Formula, Symmetry, Case, Functional, Average volume per atom [Å³/atom], lab value
Mo2SiC, Imm2, -, HSE06 hybrid DFT, 11.8, -
half-Heusler TiPdGe, -, -, DFT (PBEsol), 17.0, "TiPdGe (P-62m): volume = 15.52 Å³/atom (293 K, diffraction)"
Ga3B4P7, I-4m2, -, DFT (PBEsol), 14.9, -
InGaAl4N3P3, Cm, +1.5% axial strain in the [100] direction, r2SCAN meta-GGA, 15.9, -